BaCaCuGa (space group #160) by DFT-r2SCAN -> basal-plane resistivity scaling figure of merit (ρ$_{0λ}$) 26.42 10⁻¹⁶ Ω m², ρλ product along [001] 29.21 10⁻¹⁶ Ω m²
GeO2 (space group Pnma) by PET-OMat-S (machine-learned potential) -> mean atomic volume 13.1 Å^3/atom [expt.: GeO2 (P42/mnm): volume = 9.22 Å³/atom (diffraction)]
Cs3Bi2Br9 (space group P-3m1), +3% biaxial strain in the (0001) plane, other dimensions held by DFT-PBEsol -> energy difference ΔE with respect to the unstrained lattice 4.727 meV atom⁻¹, mean biaxial stress (tension positive) 0.594 GPa
GeSi$_2$ (space group #74), uniaxially strained by +0.5% along [010] by DFT-r2SCAN -> lowest ω$_{opt}$(Γ) (< 0 if imaginary) 110.2 cm⁻¹, average κ$_L$ at room temperature 58.64 W/(m·K), average lattice thermal conductivity of the isotopically pure crystal at room temperature 66.40 W/(m·K)
WGe$_5$C$_6$ (space group #21), same cell size and shape as WSi$_5$C$_6$ by PET-OMat-S (machine-learned potential) -> lowest ω$_{opt}$(Γ) (< 0 if imaginary) 118.5 cm⁻¹
AgGa$_3$As$_2$Se$_2$ (space group #115) by DFT-r2SCAN -> Debye temperature from elastic wave velocities 262.7 K
Pb$_2$Ag$_2$SeTeF$_2$ (space group #99) by AM05 (remark: without LO-TO splitting) -> maximum zone-center phonon frequency (no LO-TO splitting) 246 cm⁻¹
rhombohedral barium titanate, P = 16 GPa by PET-OMAD-S (machine-learned potential) -> Hill shear modulus 140.3 GPa, VRH Young's modulus 352.3 GPa, Poisson's ratio (Voigt–Reuss–Hill average) 0.256, polycrystalline longitudinal sound velocity 8.000 km s⁻¹, transverse elastic wave velocity in the polycrystal 4.583 km s⁻¹, Debye temperature from elastic wave velocities 669.7 K [expt.: BaTiO3 (P4mm) at ambient pressure: Young's modulus = 110 GPa (298 K, poled ceramic), Poisson's ratio = 0.31 (ceramic, density 5.5 g/cm3), longitudinal speed of sound = 5.47 km/s (thickness mode of piezoelectric plate), transverse speed of sound = 3160 m/s (298 K, poled ceramic, constant D (piezoelectrically stiffened)); BaTiO3 (tetragonal, P4mm) at ambient pressure: shear modulus = 67 GPa (293 K, polycrystal average from single-crystal data)]
magnesium tantalate (space group #136), +1.6% [110] uniaxial strain, lateral dimensions fixed by DFT-r2SCAN -> lowest ω$_{opt}$(Γ) (< 0 if imaginary) -32.70 cm⁻¹
MgNa$_2$SnSSe$_3$ (space group #8) by DFT-r2SCAN -> mean atomic volume 28.8 Å^3/atom
CdHg$_2$S$_3$ (space group #119) by HSE03 -> calculated min. direct gap 0.780 eV
Li$_{10}$N$_3$Br (space group #187), +2% equibiaxial strain in (0001) by DFT-PBEsol -> mean atomic volume 13.3 Å^3/atom
RuGe$_2$ (space group #12), +1% [100] uniaxial strain, lateral dimensions fixed by DFT-HSE06 (remark: doubtful) -> calculated band gap 0.31 eV
Fe$_4$HfSi$_3$ (space group #123), -1% equibiaxial strain in (001) by DFT-r2SCAN -> mean atomic volume 11.2 Å^3/atom
LuO2 (space group Immm) by DFT-PBEsol -> mean atomic volume 12.5 Å^3/atom
Sr$_2$RuGaO$_6$ (space group #225) by HSE12s (remark: not the ground state) -> calculated band gap 2.64 eV
SrN$_3$F (space group #11) by DFT-r2SCAN -> mean atomic volume 14.4 Å^3/atom
Sr$_5$MgSe$_5$S (space group #8) by DFT-PBEsol -> harmonic average of the effective mass of holes over crystal directions 0.411 m_0, Hill shear modulus 29.51 GPa, VRH Young's modulus 73.49 GPa, maximum zone-centre phonon frequency ω$_{max}$ of the modelled cell 213.3 cm⁻¹, formation energy referenced to the C2/m phases of Sr$_5$MgS$_6$ and Sr$_5$MgSe$_6$ 4.599 meV atom⁻¹, Poisson's ratio (Voigt–Reuss–Hill average) 0.245
antiperovskite Li$_3$OI by WC -> harmonic average of the effective mass of holes over crystal directions 0.912 m_0
Co$_2$NiZnN (space group #123) by DFT-PBEsol -> mean atomic volume 10.0 Å^3/atom
Te$_2$P$_2$Se (space group #166) by MACE-MPA-0+D3(BJ) (machine-learned potential) -> enthalpy of formation 0.11 eV per atom
Bi$_2$Sb$_2$S$_3$Te$_3$ (space group #166), under +4.5% shear between [1$\bar{1}$00] and [0001] by r²SCAN+D3(BJ) -> ⟨d$_{NN}$⟩ 2.886 Å, shortest center-to-vertex distance in the Te coordination polyhedron 2.948 Å, longest center-to-vertex distance in the Te coordination polyhedron 3.145 Å
WAlO$_4$ (space group #65), +2% equibiaxial strain in (001) by DFT-r2SCAN -> longest center-to-vertex distance in the Al coordination polyhedron 1.940 Å, relative change in the (001) interplanar spacing -1.165 %
CaBiSbF$_8$ (space group #8) by HSE06+D3(BJ) -> calculated min. direct gap 6.212 eV